When GaP (F-43m) is measured, the volume is 20.24 Å³/atom (diffraction). Calculations on zinc-blende GaP with PBE yield a V/N of 20.8 Å3/atom.
With MACE-MPA-0 (machine-learned potential), we obtain for Sr2ScNbO6 (P4/mmm) a V/N of 13.8 Å3/atom.